Computed values

At the r2SCAN+rVV10 level, In2Te3 (space group P2/m) shows a cell volume per atom of 36.1 A^3/atom. As measured, In2Te3 (F-43m) has a volume of 35.18 Å³/atom (diffraction).